Computed values

1. Nb₂AsP [#44]: DFT (LDA) formation energy -0.94 eV/atom
2. δ-AuSn [#194]: PET-MAD-S 1.6 (machine-learned potential) formation energy -0.12 eV/atom; vs experimental value: formation enthalpy = -30.5 kJ/mol (at 273 K, by metal solution calorimetry)
3. Zr₃Cu₃PdSi₂ [#189]: DFT-PBE (remark: doubtful: it includes the strain energy of another functional's geometry) formation energy -0.58 eV/atom
4. Mg₂ZnCd₃O₆ [#8]: MACE-MPA-0 (machine-learned potential) formation energy -1.74 eV/atom